First-principles data

Task: estimate the MACE-MPA-0 (machine-learned potential) result for cubic As4Mg3Y2 [P-43m, #215].
Answer: average volume per atom 29.5 A^3/atom

Q: What does LDA (VWN) give for hexagonal Sb [P63/mmc, #194]?
A: The theoretical band gap is 0.00 eV.
Measurements on Sb (amorphous) find a band gap of 0.1 eV.

Q: What does DFT-HSE06 give for a freestanding sheet of HfS2?
A: The EA is 4.87 eV.

Q: What does EAM (force field) give for trigonal Al10MoW [P312, #149] (pressurized to 16 GPa)?
A: The average volume per atom is 14.7 A^3/atom.

Q: What does DFT-PBE give for orthorhombic IK2MnP [Ima2, #46] (remark: not the ground state)?
A: The net magnetic moment μ is 1.00 Bohr magnetons per atom.

Task: estimate the DFT-PBEsol result for calcite-type BGaO3 (ε_biax = +1% in the (10-10) plane) (remark: doubtful).
Answer: directional harmonic mean hole mass ⟨1/m_h*⟩⁻¹ 1.381 m_0

Q: What does DFT-r2SCAN give for anhydrite (CaO4S)?
A: The effective mass of electrons is 0.52 m_0.

Task: estimate the DFT (LDA) result for monoclinic Ge8SSe7 [Cm, #8].
Answer: directional harmonic mean hole mass ⟨1/m_h*⟩⁻¹ 0.392 m_0

Task: estimate the MACE-MPA-0 (machine-learned potential) result for Sn2HfSiO8 [Cmm2].
Answer: average volume per atom 11.3 A^3/atom

Task: estimate the DFT (LDA) result for Sc3Al2N5 [R-3m] (+1.5% shear strain between [1-100] and [0001]).
Answer: theoretical minimum direct energy gap 1.359 eV

Task: estimate the DFT-PBEsol result for rock-salt CdS.
Answer: average volume per atom 19.9 A^3/atom
When CdS (F-43m) is measured, the volume is 24.81 Å³/atom (diffraction).

Task: estimate the HSE06@PBE result for trigonal Al2LuO6Y [P-3m1, #164] (+1.6% biaxial (0001) strain at constant perpendicular cell length).
Answer: theoretical band gap 5.10 eV

Q: What does DFT-PBE give for rhombohedral SiSn [R-3m, #166]?
A: The average volume per atom is 28.1 A^3/atom.

Task: estimate the DFT-PBE result for IrCo2 [C2/m].
Answer: ΔH_f 0.05 eV atom⁻¹

Q: What does DFT (LDA) give for trigonal Al2C2NbTi3 [P-3m1, #164] (ordered, space group P-3m1, 17% unlike pairs)?
A: The mass density is 4.853 g/cm³, the ⟨d_NN⟩ is 2.276 Å, the unit-cell parameter a is 3.021 Å and the c lattice constant is 27.22 Å.

Task: estimate the DFT-PBE result for cubic Ag2InTm [Fm-3m, #225].
Answer: electronic density of states near the Fermi level (within about 0.2 eV) 3.380 states/eV per atom, average v_F 1.020 10⁵ m/s, spin polarisation near the Fermi level -86.10 % and largest local spin magnetic moment μ_spin 1.343 μB

Q: What does PBE+D3 give for BiI3 [P-31m]?
A: The directional harmonic mean hole mass ⟨1/m_h*⟩⁻¹ is 1.398 m_0.

Task: estimate the DFT-r2SCAN result for rhombohedral CsGa7 [R-3m, #166] (-1% strain applied along the [0001] axis).
Answer: average volume per atom 22.8 A^3/atom
Measurements on unstrained CsGa7 (R-3m) find a volume of 22.97 Å³/atom (diffraction).

Task: estimate the PBE0@PBE result for trigonal Al2BIn3N6 [P31m, #157] (+1% strain along [0001], no Poisson relaxation).
Answer: theoretical minimum direct energy gap 2.376 eV

Task: estimate the DFT-PBEsol result for TiWO5 [Pm] (remark: doubtful).
Answer: effective mass of electrons 0.72 m_0

Task: estimate the PBE+D3(BJ) result for trigonal Se [P3221, #154].
Answer: stiffness matrix element C33 98.60 GPa, stiffness matrix element C44 37.22 GPa and polycrystalline Poisson's ratio ν (Hill average) 0.220
In experiments on it, the C33 is 74.1 GPa, the C44 is 14.8 GPa (trigonal, single crystal, 298 K) and the Poisson's ratio is 0.27 (from measured elastic constants, ultrasonic).

Task: estimate the DFT-PBEsol result for rhombohedral Al4NiPt3 [R3, #146].
Answer: average volume per atom 13.9 A^3/atom

Q: What does CHGNet 0.3.0 (machine-learned potential) give for trigonal HfO2Ti [P321, #150]?
A: The lowest q = 0 optical phonon frequency ν_opt (minus sign if imaginary) is -97.83 cm-1.

Task: estimate the DFT-r2SCAN result for hexagonal C2NbTa [P-6, #174] (+2.4% biaxial (0001) strain at constant perpendicular cell length).
Answer: ⟨d_NN⟩ 2.195 Å, shortest Ta nearest-neighbour distance 2.221 Å and maximum distance from Ta to its first-shell neighbors 2.252 Å

Q: What does DFT-PBEsol give for Li2PtSb [F-43m]?
A: The ⟨d_NN⟩ is 2.718 Å, the unit-cell parameter a is 6.277 Å and the ⟨d⟩ from the Sb site to its 8 NNs is 2.718 Å.

Q: What does MACE-MPA-0 (machine-learned potential) give for Sr2TiNbO6 [P4/mmm] (-0.8% uniaxial strain along [001])?
A: The average volume per atom is 12.9 A^3/atom.

Task: estimate the DFT-PBEsol result for rhombohedral AlO4ScZn [R3m, #160] (-3.6% biaxial (0001) strain at constant perpendicular cell length).
Answer: mean in-plane normal stress in the tension-positive convention -18.21 GPa

Task: estimate the DFT-r2SCAN result for monoclinic GeO8Si2Sn [C2, #5] (+0.8% strain applied along the [100] axis).
Answer: unit-cell parameter a 7.173 Å, b-axis length 7.075 Å, c lattice constant 7.178 Å, mass density 3.424 g/cm³, ⟨d_NN⟩ 1.660 Å and shortest Si nearest-neighbour distance 1.623 Å

Task: estimate the DFT-PBEsol result for tetragonal BaCaO6SnTi [I-4, #82].
Answer: ΔH_f -2.77 eV atom⁻¹

Q: What does DFT-r2SCAN give for trigonal SSeSn [P3m1, #156] (+2.4% biaxial (0001) strain at constant perpendicular cell length)?
A: The theoretical band gap is 0.84 eV.
In the lab, SSeSn (alloy, P-3m1) shows a band gap of 1.59 eV (nanostructure, diffuse reflectance).

Task: estimate the PBE+D4 result for hexagonal GaInS2 [P-6m2, #187].
Answer: directional harmonic mean hole mass ⟨1/m_h*⟩⁻¹ 0.295 m_0

Q: What does vdW-DF-cx give for MgCuO2 [P4/mmm]?
A: The theoretical band gap is 0.00 eV.